DFT results

1. AlBNP (11-20) [P3m1], slab thickness = 7.9 Å: GGA-PBEsol E_vac − E_CBM 3.53 eV
2. 4H-Ge (0001), slab thickness 6.7 Å, H-passivated: GGA-PBE E_vac − E_CBM 4.09 eV
3. baddeleyite-type HfO2 (010), slab thickness = 10.3 Å: GGA-PBEsol E_vac − E_CBM 1.78 eV [lab value: HfO2 (phase not stated): electron affinity 2.5 eV]
4. CdI2-type SnSe2, 2D sheet, 3-layer: r2SCAN+rVV10 E_vac − E_CBM 5.34 eV [lab value: SnSe2 (P-3m1): electron affinity 5.18 eV (n-type)]
5. CdCl2 [R-3m], sheet, 2 layers: PBE+D3(BJ) E_vac − E_CBM 4.23 eV
6. GaAs (110), slab thickness = 4.0 Å: GGA-PBEsol E_vac − E_CBM 3.74 eV [lab value: electron affinity 4.07 eV (single crystal, (110) face, photoelectric threshold minus gap)]
7. SnSiGe2 (11-20) [R3m], slab thickness 6.2 Å, H-passivated: GGA-PBEsol E_vac − E_CBM 3.42 eV
8. wurtzite AlP (10-10), slab thickness = 10.0 Å: r²SCAN E_vac − E_CBM 3.74 eV
9. Re3Te2Se2Br [P-1], 2D sheet, 1-layer: GGA-PBE E_vac − E_CBM 5.02 eV
10. GaAl3N4 (100) [Pmn21], slab thickness = 7.8 Å: PBE0@PBE E_vac − E_CBM 2.53 eV
11. Sn2S3Se [Pmc21], 2D sheet, 1-layer: PBE+D3 (remark: doubtful) E_vac − E_CBM 5.14 eV
12. ZrSeS2, Hf substituting for Zr (Hf_Zr) (next to 4 S and 4 Se) in a sheet, 1 of 8 replaced: WC (remark: doubtful) E_vac − E_CBM 4.86 eV
13. LaCN2Cl [P21/m], (010) surface, 6.0 Å film: GGA-PBEsol E_vac − E_CBM 2.81 eV
14. ThSiO4 (110) [I41/amd], slab thickness = 7.6 Å: r²SCAN E_vac − E_CBM 2.62 eV
15. AlN (10-10), slab thickness = 10.9 Å: GGA-PBEsol E_vac − E_CBM 3.08 eV [lab value: AlN (wurtzite, P63mc): electron affinity 1.9 eV (298 K)]
16. CsGaS2-mC16 (001), slab thickness = 11.0 Å: GGA-PBE E_vac − E_CBM 2.59 eV
17. AgInS2 (010) [Pna21], slab thickness = 8.2 Å: LDA E_vac − E_CBM 4.85 eV
18. ZrO2 (010) [Pnma], slab thickness = 5.1 Å: PBE0@PBE E_vac − E_CBM 1.32 eV [lab value: ZrO2 (phase not stated): electron affinity 2.4 eV]
19. CuPt-type Ga2AsSb (11-20), slab thickness = 4.2 Å: GGA-PBE E_vac − E_CBM 3.72 eV
20. ScTaO4 [I41md], (110) surface, 7.1 Å film: GGA-PBE E_vac − E_CBM 4.23 eV
21. SiGe [Pmma], (100) surface, 7.9 Å film, hydrogen-capped: GGA-PBE E_vac − E_CBM 3.33 eV
22. InN (11-20), slab thickness = 7.0 Å: rev-vdW-DF2 E_vac − E_CBM 5.04 eV [lab value: InN (P63mc): electron affinity 5.8 eV]
23. Cs2TiCl4Br2 [Imm2], (110) surface, 18.0 Å film: HSE06 E_vac − E_CBM 3.96 eV
24. 2H-WS2 [P63/mmc], sheet, 3 layers: rev-vdW-DF2 E_vac − E_CBM 4.22 eV [lab value: WS2 (R3m): electron affinity 3.62 eV (film, 1 layer, inverse photoemission with UPS)]